When a (10-10)-oriented GaRuMg2 surface (#194) (11.2 Å thick) is calculated with r2SCAN, the electronic density of states near the Fermi level (within about 0.2 eV) is 0.623 states/eV per atom.
We ran r2SCAN on a (100)-oriented NiEu2BaO5 surface (#71) (7.5 Å thick) and found that its surface formation energy is 1.2 J/m2.
When Ru2Pt2CuAgAl12 (I4mm) is calculated with PBEsol, the theoretical band gap is 0.0 eV.
When the (100) surface of Ga4AlSb5 (I-4) (14.5 Å film) is calculated with HISS, the theoretical minimum direct band gap is 1.259 eV. When Al0.2Ga0.8Sb (alloy, F-43m) is measured, the band gap is 0.94 eV (300 K, cast ingot, p-type 8.6e17 to 2.8e18 cm-3, optical).
We ran r2SCAN on Ga4As2PBi (P-42m) and found that its calculated density is 5.750 g cm⁻³, its average nearest-neighbor distance ⟨d_NN⟩ is 2.462 Å, its lattice parameter along the a axis is 5.787 Å, its c-axis lattice parameter is 5.767 Å, its average bond length from As to its 4 closest atoms is 2.485 Å and its average bond length from P to its 4 closest atoms is 2.420 Å.
When a (010)-oriented eta-Sn4Au surface (#68) (17.6 Å thick) is calculated with r2SCAN+rVV10+SOC (remark: doubtful), the electronic density of states near the Fermi level (within about 0.2 eV) is 0.466 states/eV per atom.
When Ca substituting for La in LaCuO3 (R-3c) (1 in 8) is calculated with r2SCAN+SOC, the electronic density of states near the Fermi level (within about 0.4 eV) is 0.222 states/eV per atom.
When a Bi-for-Se substitution (BiSe) in Zn5MgS5Se (#156) (1 in every 4 substituted) is calculated with PBEsol, the energy of substitution is 2.9 eV.
We ran PBEsol on RuNbGe (#187) and found that its Debye temperature Θ_D from the average sound velocity is 416.7 K.
When Pb2Cs2I3Br3 (#26) is calculated with HSE06, the ⟨d_NN⟩ for I is 3.203 Å.
We ran vdW-DF-cx on rhombohedral CrCl3 and found that its hole effective mass m_h* harmonically averaged over directions is 2.737 m₀ and its largest local magnetic moment (spin contribution) is 2.955 μ_B. Measurements on CrCl3 (R-3) find an ordered moment of 2.86 μB (single crystal, for Cr, 5.5 K, single-crystal neutron diffraction).
We ran optB88-vdW on neutral antisite Pt on the Ge sublattice (PtGe) (site 1 of 2) in PtGe2 (#2) (36-atom supercell, Ge-rich conditions) (remark: doubtful: it includes the strain energy of another functional's geometry) and found that its defect formation enthalpy ΔH_f is 2.0 eV.
When a Sr-for-Lu substitution (SrLu) in fergusonite NbLuO4 (#15) (1 in every 4 substituted) is calculated with PBEsol (remark: doubtful: the moment doesn't fit the electron count, so bands are partly filled on this k-mesh), the theoretical widest band gap in the vicinity of the Fermi level is 3.719 eV and the theoretical E_gap (HOMO-LUMO) is 0.000 eV.
We ran PBEsol on a Ru-for-Ga substitution (RuGa) in zincblende GaN (1 in every 16 substituted) and found that its energy of substitution is 4.8 eV.
We ran HSE06 on neutral antisite C on the Si sublattice (C(Si)) in AuV4SiC2 (#187) (cell size N_atoms = 32) and found that its electronic density of states near the Fermi level (within about 0.4 eV) is 0.451 states/eV per atom.
When a neutral O vacancy (VO) in WPtSrO6 (#149) (27-atom cell, μ_i = μ_i(pure element)) is calculated with r2SCAN+D3(BJ)-ATM, the defect formation enthalpy ΔH_f is 2.4 eV.
When Fr2NaLi3P2 (Pm) is calculated with HSE06, the average volume per atom is 28 Å³/atom.
When a Pt-for-Ir substitution (PtIr) (site 1 of 2) in Al2CuIr2MnZr2 (#115) (1 in every 8 substituted) is calculated with PBEsol, the electronic density of states near the Fermi level (within about 0.4 eV) is 0.486 states/eV per atom.
We ran PBEsol on a neutral interstitial H atom (H(i)) in Ni3Pt4CoSi4 (#6) (cell size N_atoms = 24) and found that its electronic density of states near the Fermi level (within about 0.4 eV) is 0.262 states/eV per atom.
We ran r2SCAN on Zn2BeSTe2 (#186) and found that its lattice parameter along the a axis is 4.046 Å and its c-axis lattice parameter is 19.93 Å.
We ran r2SCAN on a (100)-oriented WVTaSi6 surface (#42) (9.1 Å thick) and found that its workfunction is 4.1 eV.
We ran r2SCAN+rVV10+SOC on SnPb4S5 (#12) (remark: doubtful: it includes the strain energy of another functional's geometry) and found that its enthalpy of formation is -0.6 eV/atom.
We ran r2SCAN+D3(BJ)+SOC on the (11-20) surface of ZrPdAg (P63/mmc) (9.4 Å film) and found that its theoretical band gap is 0.0 eV.
When an Ag-for-Pt substitution (AgPt) (13-fold site) in PdPt2Ge (#69) (1 in every 16 substituted) is calculated with optB88-vdW, the electronic density of states near the Fermi level (within about 0.4 eV) is 0.329 states/eV per atom.